| Compound | Symmetry | Case | Theory | Result | lab value |
|---|---|---|---|---|---|
| hexagonal nitrogen | P6₃/mmc, #194 | at 1.5 GPa | r2SCAN+rVV10 | computed Eg (direct) 7.169 eV | N2 (Pa-3): optical gap = 8.5 eV (film, 6 K, VUV absorption) |
| MoRh6Sn | P4/mmm | -2% biaxial strain in the (001) plane | DFT-r2SCAN | out-of-plane strain normal to (001) 1.995 % | - |
| cubic TiMo | Fd3̄m, #227 | - | PBEsol+SOC | density of electronic states g(E) within roughly 0.2 eV on either side of the Fermi level 1.613 states/eV per atom | - |
| cubic FeCo₂Ga | Fm3̄m, #225 | - | DFT-r2SCAN | second-order elastic constant C12 161.6 GPa; second-order elastic constant C44 152.4 GPa; maximum spin magnetic moment on a single atom 2.960 μB; Poisson's ratio (Hill) 0.278; vL (polycrystal) 6.208 km/s; transverse elastic wave velocity in the polycrystal 3.442 km/s | - |